Calculated properties

Ag<sub>2</sub>ZnSiSe<sub>2</sub>S<sub>2</sub> (#5) by hybrid DFT (HSE06) => calculated band gap 1.88 eV
Rb<sub>2</sub>AlF<sub>5</sub> (#123) by DFT (r2SCAN) => bulk modulus 30 GPa
α-PbO2-type SnO2 (Pbcn) by hybrid DFT (HSE06) => calculated band gap 3.13 eV; vs experiment: SnO2 (Pbcn): band gap 3.74 eV (film, optical transmission)
Ga<sub>2</sub>Ge<sub>2</sub>S<sub>5</sub> (#33), temperature: 300 by DFT (PBEsol) => lattice thermal conductivity in its best direction at 300 K by the Boltzmann equation in PBEsol 2.24 W/(m K), mean lattice thermal conductivity with one isotope of each element at 300 K by the Boltzmann equation in PBEsol 1.89 W/(m K), share of the heat-carrying phonons' scattering that is by four-phonon collisions at 300 K by the Boltzmann equation in PBEsol 7.3 %, free path beyond which half of the heat is carried at 300 K by the Boltzmann equation in PBEsol 49.3 nm, lattice thermal conductivity along a at 300 K by the Boltzmann equation in PBEsol 2.24 W/(m K), lattice thermal conductivity along b at 300 K by the Boltzmann equation in PBEsol 1.96 W/(m K)
ordered Ba<sub>0.5</sub>Sr<sub>0.5</sub>Cl<sub>2</sub> (#141), temperature: 300 by Boltzmann equation in PET-MAD, on a structure that the potential relaxed and DFT didn't => mean lattice thermal conductivity at 300 K by the Boltzmann equation in a learned potential 1.74 W/(m K), lattice thermal conductivity in its best direction at 300 K by the Boltzmann equation in a learned potential 1.79 W/(m K), lattice thermal conductivity in its worst direction at 300 K by the Boltzmann equation in a learned potential 1.65 W/(m K), ratio of the best direction's lattice thermal conductivity to the worst's at 300 K by the Boltzmann equation in a learned potential 1.08, mean lattice thermal conductivity with one isotope of each element at 300 K by the Boltzmann equation in a learned potential 1.75 W/(m K), mean width of the phonons, as a share of their frequency, at 300 K by the Boltzmann equation in a learned potential 5.00 %
Zr<sub>2</sub>Fe<sub>7</sub> (#12), j: 1.1, double counting: fixed, bands: r2scan, kelvin: 600 by r2SCAN+DMFT at 600 K with J = 1.1 eV and a fixed double counting, paramagnetic, with an assumed rate for phonons => paramagnet's resistivity at 600 K by DMFT 117 μΩ cm, paramagnet's Seebeck coefficient at 600 K by DMFT -5 μV/K
Nd<sub>2</sub>Ti<sub>2</sub>O<sub>7</sub> (#227) by DFT (r2SCAN) (remark: 4f moments left out) => magnetic moment 0.00 μB per atom
YBi(AsO<sub>4</sub>)<sub>2</sub> (#119) by DFT (r2SCAN) => lattice thermal conductivity in r2SCAN at 300 K in the best direction 6.75 W/(m K)
rock-salt SrS (#225) by DFT (r2SCAN) => electronic permittivity by r2SCAN 4.30; vs experiment: electronic permittivity 4.36 (rock-salt)
C15 LaMg<sub>2</sub> by DFT (r2SCAN) => density 3.66 g/cm³, energy above competing phases -6 meV/atom, states at Fermi level 0.74 per eV per atom; vs experiment: density 3.677 g/cm³
HoHfB4 (P6/mmm) by DFT (r2SCAN) (remark: 4f moments left out) => magnetic moment 0.00 μB per atom
K<sub>2</sub>As<sub>2</sub>P (#69) by r2SCAN+rVV10 => shear modulus 10 GPa, Young's modulus 26 GPa
TiMoN<sub>2</sub> (#194), temperature: 300 by Boltzmann equation in r2SCAN => mean width of the phonons, as a share of their frequency, at 300 K by the Boltzmann equation in r2SCAN 2.90 %, share of the lattice thermal conductivity that is tunnelling between modes at 300 K by the Boltzmann equation in r2SCAN 4.00 %
MgV2O4 (I41/a) by r2SCAN+U => density 4.22 g/cm³, energy above competing phases -32 meV/atom; vs experiment: MgV2O4 (spinel, Fd-3m): density 4.246 g/cm³ (X-ray density)
Sc<sub>8</sub>HfN<sub>6</sub> (2-1-13) (#148) by DFT (r2SCAN) => surface energy 1.67 J/m²
Sc<sub>2</sub>O<sub>3</sub> (#167) by r2SCAN with independent particles and HSE06's gap, where absorption reaches 1 per μm (remark: by direct transitions alone, 0.15 eV above the indirect gap) => photon energy at which absorption reaches 1 per μm 6.18 eV